Computed values

[hybrid DFT (HSE06)] MgAl₂SiN₄ (space group Pc): magnetization M = 0.00 Bohr magnetons per atom
[DFT (r2SCAN)] ScFe2Co4Pt9 (space group P4/mmm) (remark: the magnetic order is undecided): largest local moment = 3.31 μ_B, magnetization = 0.90 T, absolute value of the spin polarization at EF = 46 %, energetic preference for ferromagnetism over the lowest-lying alternative ordering = 0.0 meV per magnetic atom
[hybrid DFT (HSE06)] TaOI₂ (space group C2/m): calculated band-gap energy = 1.68 eV
[hybrid DFT (HSE06)] LiP₃H₂ (space group Cc): calculated minimum direct energy gap = 2.83 eV
[DFT (r2SCAN)] FeNi7N (space group Pmma), (001) surface: surface energy per unit area = 0.61 J m-2
[DFT (r2SCAN)] Nb₃AlSi₂Sb₃ (space group Pmmn): volume per atom = 18.7 Å^3/atom
[r2SCAN+rVV10] yttrium metaborate (YB₃O₆) (space group P2₁/c): heat of formation = -3.01 eV/atom
[hybrid DFT (HSE06)] Al₂Te₂Se (space group Cmc2₁): calculated band-gap energy = 2.47 eV
[DFT (r2SCAN)] Mg₁₃InTe₇Se₇ (space group R3), temperature: 300, carriers: electrons, doping: 19: effective polar optical phonon energy ħω_po = 30 meV, longitudinal elastic modulus (AMSET input) = 57 GPa
[hybrid DFT (HSE06)] Pr₂SeS₂ (space group Pnma) (remark: 4f levels left out): calculated minimum direct energy gap = 1.23 eV, calculated electronic band gap Eg with SOC included = 1.16 eV
[DFT (r2SCAN)] PbO2 (space group I41/amd): heat of formation = -0.89 eV/atom; vs measured: PbO2 (tetragonal, P42/mnm): formation enthalpy = -277.4 kJ/mol (298 K)
[DFT (r2SCAN)] K₇Li₅Ba₅Zn₆GeF₃₆ (space group Cm): heat of formation = -3.19 eV/atom
[DFT (r2SCAN)] LiCo₃O₆ (space group C2/m): bulk modulus K = 84 GPa
[DFT (r2SCAN)] Hf₃Cu₂Ga (space group Fd3̄m): magnetization M = 0.00 Bohr magnetons per atom
[DFT (r2SCAN)] ScInAl₂O₆ (space group P3̄m1): ρ_calc = 4.84 g cm⁻³, energy above the lowest-energy combination of other phases = 73 meV per atom, atomisation energy per atom = 6.07 eV/atom
[DFT (r2SCAN)] Nd₂Rh₂Al(1 0 0) surface (space group C2/c): Ead of N using r²SCAN = -1.43 eV
[DFT (r2SCAN)] Mg2C (space group Fm-3m): bulk modulus K = 98 GPa; vs measured: bulk modulus = 87 GPa (cubic)
[r2SCAN+rVV10] Mg₃ZnSe₄ (space group I4̄2m): ρ_calc = 3.75 g cm⁻³, energy above the lowest-energy combination of other phases = 29 meV per atom, atomisation energy per atom = 3.53 eV/atom
[DFT (r2SCAN)] NdCuGe (space group P6₃/mmc): bulk modulus K = 89 GPa
[DFT (r2SCAN)] Ti7Al3B20 (space group P6/mmm): surface energy γ of the lowest-energy face in its most stable termination = 1.24 J m-2, Φ (lowest-energy face, lowest-energy termination) = 4.71 eV
[DFT (r2SCAN)] La₃Mg₃HfTaO₁₂ (space group P1): elongation of the Wulff polyhedron = 1.12, flatness of the minimum-surface-energy crystal shape = 1.06, surface area fraction of the dominant form on the equilibrium crystal shape = 13 %, particle sphericity from the Wulff construction = 0.95
[hybrid DFT (HSE06)] delafossite AgRhO₂ (space group R3̄m): calculated band-gap energy = 2.11 eV; vs measured: optical gap = 1.7 eV (the onset of absorption, at an unstated temperature, by diffuse reflectance, on a powder in KBr)
[r2SCAN+rVV10] BaAg₂GeS₄ (space group I4̄2m): ρ_calc = 4.96 g cm⁻³, atomisation energy per atom = 4.05 eV/atom; vs measured: density = 4.93 g/cm³ (tetragonal, calculated from X-ray cell)
[DFT (r2SCAN)] La₃CuSnSe₃ (space group Cc): magnetization M = 0.00 Bohr magnetons per atom
[r2SCAN+rVV10] BaSiTeO₆(112̄0) surface (space group P312): IP = 6.66 eV
[DFT (r2SCAN)] LiMn₂Si₂Te₆ (space group P312): ρ_calc = 5.21 g cm⁻³, energy above the lowest-energy combination of other phases = 55 meV per atom, atomisation energy per atom = 3.21 eV/atom, density of states at the Fermi level = 0.24 per eV per atom
[r2SCAN+rVV10] Bi₈Ge₆O₂₃ (space group P1): volume per atom = 15.3 Å^3/atom
[r2SCAN+D4] PtGa₃Te (space group R3̄m): bulk modulus K = 48 GPa
[r2SCAN+rVV10] Ba₆Sr₃In₂As₆Te₃ (space group Aem2): volume per atom = 35.3 Å^3/atom
[r2SCAN+rVV10] MnSn3O8 (space group P2/c), (110) surface: surface energy per unit area = 1.79 J m-2
[DFT (r2SCAN)] Bi₃ScO₆ (space group R3̄): heat of formation = -1.87 eV/atom
[rev-vdW-DF2] Cs2La2S3 (space group P-3m1): ρ_calc = 4.21 g cm⁻³, energy above the lowest-energy combination of other phases = 32 meV per atom, density of states at the Fermi level = 0.53 per eV per atom